DFT results

| Compound | Space group | Case | Theory | Remark | Result | experiment |
|---|---|---|---|---|---|---|
| B3N2As | I-4m2, no. 119 | - | PBEsol | - | volume 8.1 Å³ per atom | - |
| FrTl2NbS4 | I-42m, no. 121 | ε = +1.6% along [110], all other strain components zero | r2SCAN | - | lowest optical phonon at the zone centre (negative if imaginary) 22.38 cm⁻¹; mean electronic relative permittivity 4.967; long-wavelength refractive index (mean over directions) 2.229 | - |
| K2Ag2ThS4 | C2/m, no. 12 | - | r2SCAN | - | theoretical band gap 1.91 eV | - |
| Y3Pt2Ga | P4/mmm, no. 123 | - | PBEsol | - | bulk modulus 96 GPa | - |
| ZnGa2SnN4 | I-42m, no. 121 | in the unit cell of ZnGa2GeN4 | r2SCAN | - | mean distance to the nearest neighbour 1.926 Å; mean distance from the Sn site to its 4 nearest neighbours 2.011 Å | - |
| CaScS2 | P6_3/mmc, no. 194 | in the unit cell of CaYS2 | mBEEF | - | density of states within about 0.2 eV of the Fermi level 0.528 states/eV per atom | - |
| Ag2GaBSSe3 | P1, no. 1 | - | LDA | - | hole mass (harmonic mean over directions) 0.681 m_e | - |
| Rb2SiF2Cl4 | C2/m, no. 12 | - | PBEsol | doubtful | hole mass (harmonic mean over directions) 1.562 m_e | - |
| MgMoSe4 | P2/c, no. 13 | - | LAK | doubtful: it includes the strain energy of another functional's geometry | energy of formation -0.47 eV per atom | - |
| Mg2Zn5S5Te2 | R3m | - | r2SCAN | - | lowest optical phonon at the zone centre (negative if imaginary) 30.73 cm⁻¹ | - |
| IrNiCu4 | P4/mmm, no. 123 | - | HSE06 | - | density of states within about 0.2 eV of the Fermi level 0.513 states/eV per atom | - |
| LaInS2 | R-3m, no. 166 | - | vdW-DF | - | theoretical band gap 0.26 eV | - |
| NbMoSe2Te2 | P3m1, no. 156 | - | r2SCAN+rVV10 | - | lowest optical phonon at the zone centre (negative if imaginary) 21.64 cm⁻¹ | - |
| ordered Mg0.25Hg0.75Se0.25Te0.75 | Cm, no. 8 | - | PBEsol | - | bulk modulus 41 GPa | - |
| Ti3Ir2NiAl3 | P-62m | +3% biaxial strain in the (0001) plane | MACE-MPA-0 (machine-learned potential) | - | energy relative to the unstrained cell 18.49 meV/atom; mean in-plane stress, positive in tension 6.532 GPa | - |
| Ca3Sn2O7 | Cmmm, no. 65 | - | r2SCAN | - | mean electron mass 0.31 electron masses | - |
| NaZn2GaO4 | I-42m, no. 121 | under biaxial strain of +2% in the (110) plane, other dimensions fixed | PBEsol | - | static permittivity 8.7 | - |
| Ag2Al | C2/c | - | SOGGA11 | - | volume 17.4 Å³ per atom | - |
| ordered MgSiAs0.5P1.5 | C2, no. 5 | - | r2SCAN | - | hole mass (harmonic mean over directions) 0.344 m_e; shear modulus (Hill average) 36.77 GPa; Young's modulus (Hill average) 95.05 GPa; highest zone-centre vibration of the computed cell 475.4 cm⁻¹; energy of mixing from MgSiP2 and MgSiAs2 in the I-42d structure 2.718 meV/atom; Poisson's ratio (Hill average) 0.293 | - |
| AgCd2InS4 | I-42m, no. 121 | under biaxial strain of -4.5% in the (001) plane, other dimensions fixed | HSE06 | - | theoretical band gap 1.95 eV | - |
| MoZnAl2 | I4/mmm, no. 139 | - | BEEF-vdW | - | volume 15.0 Å³ per atom | - |
| Ba2LaRuO6 | P-1, no. 2 | - | MS-B86bl | not the ground state | theoretical band gap 0.64 eV | - |
| PdAuAgIn | I-4m2, no. 119 | - | LDA | - | volume 16.5 Å³ per atom | - |
| CuMoO4-III | - | - | PBEsol | not the ground state; doubtful: two programs disagree under PBEsol | net moment 0.15 μB per atom | - |
| Cd2HgSTe2 | I-4m2, no. 119 | - | Stillinger-Weber (force field) | - | volume 30.6 Å³ per atom | - |
| BeZn2O3 | Imm2, no. 44 | - | optB86b-vdW | - | volume 10.1 Å³ per atom | - |
| TiPtS2Se2 | P3m1 | -3% uniaxial strain along [1-100] | optB88-vdW | - | theoretical band gap 0.00 eV | - |
| rock-salt InAs | Fm-3m, no. 225 | (001) biaxial strain, ε = -2% | HISS | without LO-TO splitting | top optical phonon 141 cm⁻¹ | unstrained InAs (zinc blende, F-43m): highest zone-centre phonon 218.7 cm⁻¹ (300 K, micro-Raman backscattering) |
| Cu2MnI4 | I-42m, no. 121 | in the unit cell of Cu2CoI4 | TASK | - | largest spin moment on one atom 4.496 μB | - |
| Na2TlBiIBr5 | P1, no. 1 | - | PET-OMat-S (machine-learned potential) | - | energy of formation -1.19 eV per atom | - |
| Li4OI2 | I4/mmm | - | PBEsol | - | bulk modulus 24 GPa | - |
| ordered W0.5Mo0.5SiC2 | P3m1, no. 156 | [0001] axis strained uniaxially by +2% | HISS | - | density of states within about 0.2 eV of the Fermi level 0.227 states/eV per atom; energy relative to the unstrained cell 6.879 meV/atom; uniaxial stress, positive in tension 9.888 GPa | - |